Task: estimate the vdW-DF2 result for AuCu3-type Pt3Tm.
Answer: energy of formation -1.1 eV per atom
In experiments on Pt3Tm (Pm-3m), the formation enthalpy is -364.4 kJ/mol (powder, direct synthesis calorimetry).

Task: estimate the r2SCAN with independent particles and G0W0's gap, at 589 nm result for tetragonal zirconia (r²SCAN-relaxed geometry).
Answer: refractive index 2.17 and birefringence 0.106
In the lab, ZrO2 (phase not stated) shows a size of the birefringence of 0.07. In the lab, ZrO2 (tetragonal, P42/nmc) shows a refractive index of 2.05 (film, visible region, approximate).

Q: What does optB88-vdW give for galena (PbS) [Fm-3m]?
A: The longitudinal speed of sound is 3.63 km/s, the transverse speed of sound is 2.05 km/s and the Debye temperature is 219 K.
As measured, it has a longitudinal speed of sound of 3.75 km/s (298 K), a transverse speed of sound of 1910 m/s, or 1.91 km/s (NaCl type) and a Debye temperature of 227 K (cubic, single crystal).

Task: estimate the r2SCANh result for D03 Fe3Ga [Fm-3m].
Answer: spin moment of Fe 3.08 μB
Measurements on Fe3Ga (Fm-3m) find an ordered moment of 2.5 μB (for Fe).

Task: estimate the DFT (PBEsol) result for CdCl2-type NiCl2 [R-3m].
Answer: volume 20 Å³ per atom
Experiment gives it a volume of 20.31 Å³/atom (diffraction).

Q: What does DFT-LDA give for WTe2 [Pmn21]?
A: The lattice constant a is 3.446 Å, the lattice constant b is 6.216 Å and the lattice constant c is 13.812 Å.
When it is measured, a = 3.496, b = 6.282, c = 14.073 Å (orthorhombic Td, earlier experimental lattice parameter, on the paper's own axes).

Task: estimate the DFT-LDA result for C12A7 (Ca12Al14O33) [#82] (remark: the highest polar mode's).
Answer: TO phonon at Γ 937 cm⁻¹

Q: What does PBE0 give for wurtzite zinc sulfide [#186] (r²SCAN-relaxed geometry)?
A: The calculated band gap is 4.1 eV.
In the lab, ZnS (P63mc) shows a band gap of 3.91 eV (2H, 2 K, gap at Gamma).

Q: What does rVV10 give for Sm2O3 [C2/m]?
A: The lattice constant a is 14.417 Å, the lattice constant b is 3.648 Å, the lattice constant c is 8.954 Å and the cell angle β is 100.07 degrees.
Measurements on it find a = 14.16, b = 3.621, c = 8.84 Å (powder X-ray diffraction, on the paper's own axes).

Task: estimate the hybrid DFT (HSE06) result for Ag2PdO2 [Immm].
Answer: volume 14 Å³ per atom
In the lab, it shows a volume of 13.56 Å³/atom (diffraction).

Task: estimate the DFT-LDA result for lead fluoride (PbF2) [#225].
Answer: elastic constant C33 124 GPa, elastic constant C44 24.4 GPa and elastic constant C66 24.4 GPa
In experiments on it, the C44 is 24.54 GPa (cubic, single crystal, 300 K).

Task: estimate the vdW-DF2 result for HfGeO4 [I41/a].
Answer: volume 11 Å³ per atom
Experiment gives it a volume of 10.34 Å³/atom (diffraction).

Q: What does SCAN give for potassium iodide (KI) [#225]?
A: The longitudinal speed of sound is 2.64 km/s, the transverse speed of sound is 1.47 km/s and the Debye temperature is 132 K.
Experimentally, KI (Fm-3m) has a longitudinal speed of sound of 2.62 km/s (at 298 K), a transverse speed of sound of 1.387 km/s (rock salt, single crystal, 298 K, Hill average of single-crystal constants, ultrasonic pulse) and a Debye temperature of 132 K (limit as T approaches 0 K).

Q: What does G0W0 from r2SCAN give for cotunnite (lead chloride) [#62] (r2SCAN+rVV10 optimized structure)?
A: The calculated band gap is 5.6 eV.
Experiment gives it a band gap of 4.86 eV (orthorhombic, 5 K, from n=1 and n=2 excitons, assumed hydrogenic, exciton series).

Q: What does vdW-DF-cx give for Cu2Mg [#227]?
A: The lattice constant a is 6.979 Å.
Measurements on it find a = 7.044 Å (cubic).

Q: What does AM05 give for B2 TiNi [Pm-3m]?
A: The spin moment of Ti is 0.00 μB and the spin moment of Ni is 0.00 μB.